First-principles data

When ordered TiSi0.5Ge0.5 (Pmmm) (+1.12% shear strain between [001] and [010]) is calculated with PET-OMat-S (machine-learned potential), the strain energy per atom is 0.032 meV per atom and the shearing stress (τ) is -0.013 GPa.

When InGaS2 (P-6m2) is calculated with r²SCAN+rVV10 (remark: without LO-TO splitting), the maximum zone-center phonon frequency (no LO-TO splitting) is 341 cm^-1.

We ran PBE+D3(BJ) on 2H-NbS2 (at 6 GPa) (remark: without LO-TO splitting) and found that its maximum zone-center phonon frequency (no LO-TO splitting) is 422 cm^-1. Experiment gives NbS2 (3-layer polytype, R3m) at ambient pressure a highest zone-centre phonon of 450 cm⁻¹ (Raman spectroscopy).

We ran PET-OMAD-S+D3(BJ) (machine-learned potential) on ordered Ge0.5Si0.5O2 (Cmmm) and found that its volume is 8.5 Å3/atom.

We ran DFT-LDA on TaPbSe2 (P-6m2) (-2% uniaxial strain along [11-20]) (remark: doubtful) and found that its strain energy per atom is 3.730 meV per atom.

We ran WC on TiWCo4 (F-43m) and found that its magnetic moment per atom is 0.01 μ_B/atom.

When Pt4Ni2CuAgAl8 (Imm2) (+3% biaxial strain in the (001) plane, other dimensions held) is calculated with r2SCAN meta-GGA, the DOS near EF (about ±0.4 eV) is 0.286 states/eV per atom.

When InGa2ScN4 (P3m1) (+1% uniaxial strain along [0001]) is calculated with DFT (PBEsol), the mean transverse normal strain is -0.265 %.

We ran revPBE on HfMoWTiO8 (Pmmm) (+2% biaxial strain in the (100) plane) and found that its spin polarisation in the vicinity of the Fermi level is 33.12 % and its maximum local spin moment is 1.298 Bohr magnetons.

When SrLi4CTe (R3m) is calculated with PET-MAD-S 1.6 (machine-learned potential), the enthalpy of formation is -0.30 eV atom⁻¹.

When 1T-TiSe2 (P-3m1) is calculated with DFT-LDA, the DOS near EF (about ±0.2 eV) is 0.328 states/eV per atom and the average electron speed at the Fermi level is 4.244 10⁵ m/s.

When GeZrO4 (Cmmm) (-1% uniaxial strain along [010]) is calculated with DFT (PBEsol), the maximum distance from Ge to its first-shell neighbors is 1.956 Å and the mean transverse normal strain is 0.075 %.

We ran DFT (PBEsol) on Ag (Im-3m) and found that its volume is 16.7 Å3/atom. Experiment gives Ag (Fm-3m) a volume of 17.05 Å³/atom (293 K, diffraction).

When tetragonal PbTiO3 (P4mm) is calculated with DFT (PBEsol), the cell parameter a is 3.874 Å, the lattice constant c is 4.197 Å, the theoretical density is 7.989 g/cm³ and the average nearest-neighbor distance is 1.998 Å. As measured, it has a = 3.902, c = 4.143 Å (tetragonal perovskite) and a density of 7.9 g/cm³ (single crystal).

When W4Se5Te3 (P3m1) (-1% uniaxial strain along [1-100]) is calculated with RPBE, the orientationally averaged effective hole mass (harmonic average) is 1.002 mₑ.

When ordered MoS0.25Se1.75 (Pm) is calculated with PBE0@PBE, the calculated band gap is 2.00 eV.

We ran AM05 on ordered Mg0.5Zn0.5O (R-3m) and found that its energy relative to the Cm phase is -50.97 meV per atom.

When RuCoNi2Si8 (Cmmm) (+2.25% biaxial strain in the (001) plane) is calculated with LDA (VWN), the DOS near EF (about ±0.4 eV) is 0.283 states/eV per atom.

We ran DFT (PBE) on La2TiFeO6 (R-3) (-1% biaxial strain in the (0001) plane) and found that its calculated band gap is 0.00 eV.

When MgZn4S4Se (R3m) (+1.2% biaxial strain in the (0001) plane) is calculated with DFT (PBEsol), the strain perpendicular to the (0001) plane is -0.794 %.

We ran DFT (PBE) on Cu3Au-type MnNi3 (+2% uniaxial strain along [111], other dimensions held) and found that its DOS near EF (about ±0.2 eV) is 0.991 states/eV per atom, its spin polarisation in the vicinity of the Fermi level is -3.36 %, its maximum local spin moment is 3.292 Bohr magnetons, its strain energy per atom is 4.693 meV per atom and its longitudinal stress in uniaxial tension (+) or compression (−) is 6.386 GPa. As measured, unstrained MnNi3 (Pm-3m) has an ordered moment of 3.18 μB (for Mn, ordered alloy, average Mn moment).

We ran Tersoff (force field) on ordered Ge0.375Si0.625 (Pmm2) (+2% biaxial strain in the (001) plane) and found that its strain energy per atom is 7.547 meV per atom and its direction-averaged in-plane stress σip (positive for tension) is 2.832 GPa.

We ran PET-OMat-S (machine-learned potential) on GaAlNAs (P3m1) (+1.5% uniaxial strain along [0001]) and found that its strain energy per atom is 1.368 meV per atom and its longitudinal stress in uniaxial tension (+) or compression (−) is 1.840 GPa.

We ran MACE-MPA-0 (machine-learned potential) on Ru6PdNiSi4 (Pm) (-2.25% biaxial strain in the (001) plane) and found that its volume is 12.8 Å3/atom.

When Pd3Sn (Pm-3m) (on the lattice of Ti3Sn) is calculated with DFT (PBE) (remark: doubtful: differences from other cells or methods may come from unequal k-meshes, smearings or other settings), the G_VRH is 36.93 GPa, the Young's modulus (Voigt–Reuss–Hill average) is 96.84 GPa, the C11 is 127.0 GPa, the C12 is 64.67 GPa, the C44 is 41.38 GPa and the Poisson's ratio (Hill) is 0.311.

When SnSi4C5 (R3m) is calculated with DFT (PBE), the orientationally averaged effective hole mass (harmonic average) is 0.606 mₑ.

When Si5C7 (Cm) is calculated with DFT (PBEsol), the volume is 10.4 Å3/atom.

When MnPdNiIn (F-43m) is calculated with DFT (PBE), the magnetic moment per atom is 1.05 μ_B/atom.

When Al2B3N5 (C2) (-1.5% biaxial strain in the (001) plane) is calculated with DFT (PBEsol), the orientationally averaged effective hole mass (harmonic average) is 0.649 mₑ, the strain energy per atom is 6.789 meV per atom and the direction-averaged in-plane stress σip (positive for tension) is -9.351 GPa.

When RePt2Ni (P4/mmm) is calculated with DFT (PBE), the DOS near EF (about ±0.2 eV) is 1.478 states/eV per atom.

When Ruddlesden-Popper Sr2TiO4 (I4/mmm) (+1% biaxial strain in the (110) plane) is calculated with LAK (remark: doubtful), the electron band mass is 0.70 mₑ.

When MgCd2Zn3O6 (Cm) (at 5 GPa) is calculated with r2SCAN meta-GGA, the volume is 12.8 Å3/atom.